DFT results

Nb2NiBi (P21/m, No. 11), +0.5% biaxial strain in the (010) plane by r2SCAN meta-GGA → electronic density of states near the Fermi level (within about 0.2 eV) 0.809 states/eV per atom, E(ε) − E(0) 0.372 meV per atom, average in-plane normal stress (+ tensile, − compressive) 0.527 GPa
Sn4Se3Te, sheet, +2.25% biaxial strain in its plane by GLLB-SC → me* 0.21 m₀
Ag2CuRu2 (I4/mmm) by DFT (PBEsol) → stiffness matrix element C33 218.2 GPa, stiffness matrix element C44 86.93 GPa, Hill-averaged Poisson ratio 0.303, polycrystalline longitudinal sound velocity 5.096 km/s, polycrystalline transverse sound velocity 2.711 km/s, Debye temperature from elastic constants 371.0 K
AuNa2AsS4 (Pmn21, No. 31) by HSE06 hybrid DFT → calculated band gap Eg 1.98 eV
Hf2V3Co (R-3m, No. 166), at 15 GPa by r2SCAN meta-GGA → unit-cell edge length a 4.955 Å, lattice constant c 12.11 Å, density 11.00 g/cm^3, mean nearest-neighbour distance 2.613 Å, d_min(Hf–first shell) 2.891 Å, longest Hf–neighbour distance in the first coordination sphere 3.051 Å
ZrVSi2O7 (C2, No. 5), spins alternating (010) planes by mBEEF → total magnetic moment per atom 0.00 μB/atom
Ba2IrAu (R3m, No. 160), +1.2% biaxial strain in the (0001) plane by DFT-LDA → mean atomic volume 34.9 A^3/atom
rock-salt HfC (Fm-3m) by AM05 → calculated band gap Eg 0.00 eV
VAu5Ag2 (I4/mmm, No. 139) by DFT-LDA → formation enthalpy 0.00 eV per atom
Ge3Si4C3 (Cm, No. 8), at 4 GPa by HSE06 hybrid DFT → mean atomic volume 13.8 A^3/atom
Cs2NaCrF6 (Fm-3m, No. 225) by B1WC → largest local spin magnetic moment μ_spin 2.831 μB
perovskite BiInO3 (Pna21, No. 33), +1.6% uniaxial strain along [010] by DFT (PBEsol) → mean atomic volume 14.1 A^3/atom; vs expt.: unstrained BiInO3 (Pna21): volume 13.99 Å³/atom (diffraction)